First-principles data

Formula & Symmetry & measured & Theory & Result \\
\hline
Zr3Ir2RhGa3 & P-62m & - & PET-OMat-S (machine-learned potential) & elastic constant C44 90.38 GPa; Poisson's ratio (Hill average) 0.312; longitudinal speed of sound in a polycrystal 4.852 km/s; transverse speed of sound in a polycrystal 2.535 km/s; elastic Debye temperature 326.5 K \\
Na2LiMoO3F3 & R3 & - & PBEsol & elastic constant C44 25.17 GPa; Poisson's ratio (Hill average) 0.289; longitudinal speed of sound in a polycrystal 4.993 km/s; transverse speed of sound in a polycrystal 2.720 km/s; elastic Debye temperature 390.3 K \\
Al$_{3}$Cu$_{2}$Co & P3m1 & - & PET-OMat-S (machine-learned potential) & elastic constant C44 47.95 GPa; Poisson's ratio (Hill average) 0.315; longitudinal speed of sound in a polycrystal 5.752 km/s; transverse speed of sound in a polycrystal 2.991 km/s; elastic Debye temperature 420.1 K \\
SnIn$_{2}$S & I$\bar{4}$2d & - & PBEsol & elastic constant C44 22.90 GPa; Poisson's ratio (Hill average) 0.332; longitudinal speed of sound in a polycrystal 3.513 km/s; transverse speed of sound in a polycrystal 1.763 km/s; elastic Debye temperature 188.4 K \\
Na4NpO5 & I4/m & - & MACE-MPA-0 (machine-learned potential) & elastic constant C44 41.82 GPa; Poisson's ratio (Hill average) 0.248; longitudinal speed of sound in a polycrystal 4.137 km/s; transverse speed of sound in a polycrystal 2.394 km/s; elastic Debye temperature 329.6 K \\
AlTlAgCuS$_{4}$ & I$\bar{4}$ & - & MACE-MPA-0+D3(BJ) (machine-learned potential) & elastic constant C44 25.61 GPa; highest zone-centre vibration of the computed cell 411.6 cm⁻¹; energy of mixing from Ag2TlAlS4 and Cu2TlAlS4 in the I-4 structure -2.990 meV/atom; Poisson's ratio (Hill average) 0.383; longitudinal speed of sound in a polycrystal 4.149 km/s; transverse speed of sound in a polycrystal 1.805 km/s \\
InYSe$_{2}$ & R$\bar{3}$m & - & PBEsol & elastic constant C44 29.45 GPa; Poisson's ratio (Hill average) 0.251; longitudinal speed of sound in a polycrystal 3.718 km/s; transverse speed of sound in a polycrystal 2.143 km/s; elastic Debye temperature 235.7 K \\
SnZnS$_{3}$ & R$\bar{3}$ & - & PET-MAD-S 1.6+D3(BJ) (machine-learned potential) & elastic constant C44 5.06 GPa; highest zone-centre vibration of the computed cell 364.7 cm⁻¹; Poisson's ratio (Hill average) 0.326 \\
In$_{3}$Au$_{2}$PtY$_{3}$ & P$\bar{6}$2m & - & MACE-MPA-0 (machine-learned potential) & elastic constant C44 54.22 GPa; Poisson's ratio (Hill average) 0.328; longitudinal speed of sound in a polycrystal 3.800 km/s; transverse speed of sound in a polycrystal 1.921 km/s; elastic Debye temperature 225.2 K \\
Ni$_{8}$PdAgSr$_{2}$ & P$\bar{6}$m2 & - & MACE-MPA-0 (machine-learned potential) & elastic constant C44 50.64 GPa; highest zone-centre vibration of the computed cell 247.5 cm⁻¹; Poisson's ratio (Hill average) 0.303; longitudinal speed of sound in a polycrystal 4.548 km/s; transverse speed of sound in a polycrystal 2.418 km/s; elastic Debye temperature 319.6 K \\
LiNbO3-type MgTiO3 & R3c & MgTiO3 (R-3): Debye temperature = 687 K (from elastic constants, from the density and sound velocities measured by Liebermann); MgTiO3 (ilmenite structure, R-3): longitudinal speed of sound = 8.38 km/s (polycrystal), transverse speed of sound = 4.49 km/s (polycrystal) & SevenNet-0+D3(BJ) (machine-learned potential) & elastic constant C44 64.26 GPa; Poisson's ratio (Hill average) 0.309; longitudinal speed of sound in a polycrystal 8.161 km/s; transverse speed of sound in a polycrystal 4.287 km/s; elastic Debye temperature 656.3 K \\
MgZrN2 & R-3m & - & PBEsol & elastic constant C44 98.60 GPa; Poisson's ratio (Hill average) 0.217; longitudinal speed of sound in a polycrystal 8.310 km/s; transverse speed of sound in a polycrystal 4.996 km/s; elastic Debye temperature 732.9 K \\
ZrHf$_{2}$Sc$_{2}$ & R$\bar{3}$m & - & MACE-MPA-0 (machine-learned potential) & elastic constant C44 27.41 GPa; Poisson's ratio (Hill average) 0.265; longitudinal speed of sound in a polycrystal 3.704 km/s; transverse speed of sound in a polycrystal 2.095 km/s; elastic Debye temperature 243.1 K \\
Ga$_{7}$N$_{3}$As$_{4}$ & R3 & - & PET-OMAD-S (machine-learned potential) & elastic constant C44 48.22 GPa; Poisson's ratio (Hill average) 0.262; Vickers hardness (empirical estimate) 8.404 GPa; longitudinal speed of sound in a polycrystal 5.443 km/s; transverse speed of sound in a polycrystal 3.092 km/s; elastic Debye temperature 398.7 K \\
Al$_{2}$In$_{3}$Ti$_{3}$ & P$\bar{6}$2m & - & PET-OMat-S (machine-learned potential) & elastic constant C44 72.33 GPa; Poisson's ratio (Hill average) 0.254; longitudinal speed of sound in a polycrystal 5.030 km/s; transverse speed of sound in a polycrystal 2.888 km/s; elastic Debye temperature 358.8 K \\
Hf$_{2}$AsP & P6$_{3}$/mmc & - & PET-MAD-S 1.6 (machine-learned potential) & elastic constant C44 127.4 GPa; Poisson's ratio (Hill average) 0.256; longitudinal speed of sound in a polycrystal 4.905 km/s; transverse speed of sound in a polycrystal 2.810 km/s; elastic Debye temperature 350.4 K \\